Q: What does revTPSS give for hexagonal GaAlNAs (P-6m2)?
A: The cell volume per atom is 17 Å³ per atom.

Q: What does LDA (VWN) give for orthorhombic GeTeO4 (Cmmm) (on the lattice of SnTeO4)?
A: The calculated E_gap is 0.2 eV.

Q: What does PW91 give for cubic CoNiRh4S8 (F-43m)?
A: The net magnetic moment μ is 0.1 μB per atom.

Q: What does PET-MAD-S 1.6 (machine-learned potential) give for monoclinic ordered Cd0.5Zn0.5WO4 (P2) (-1.2% uniaxial strain along [100])?
A: The energy difference ΔE with respect to the unstrained lattice is 0.701 meV atom⁻¹ and the uniaxial stress σ (positive in tension) is -1.560 GPa.

As measured, unstrained BaTiO3 (P4mm) has a density of 6.1 g/cm³ (filler, printed as specific gravity). As measured, unstrained BaTiO3 (R3m) has a = 5.654, c = 6.953 Å (diffraction).
Q: What does GGA-PBEsol give for rhombohedral BTO (-1% biaxial strain in the (0001) plane)?
A: The a-axis length is 5.593 Å, the unit-cell parameter c is 6.969 Å, the ρ is 6.154 g/cm3, the average nearest-neighbor distance ⟨dNN⟩ is 2.062 Å, the d_min(Ba–first shell) is 2.768 Å and the longest Ba–neighbour distance in the first coordination sphere is 2.892 Å.

Task: estimate the GGA-PBE result for trigonal ordered Na0.5Li0.5TaO2 (P-3m1).
Answer: formation energy from the elements -2.3 eV/atom

Q: What does GGA-PBEsol give for Sr2HfTiO6 (Pmm2) (-1.2% biaxial strain in the (001) plane)?
A: The longest Ti–neighbour distance in the first coordination sphere is 2.274 Å and the lattice strain perpendicular to the (001) planes is 1.138 %.

Q: What does SCAN give for hexagonal Pt4MgPb (P-6m2) (at 10 GPa)?
A: The DOS near EF (about ±0.2 eV) is 0.357 states/eV per atom.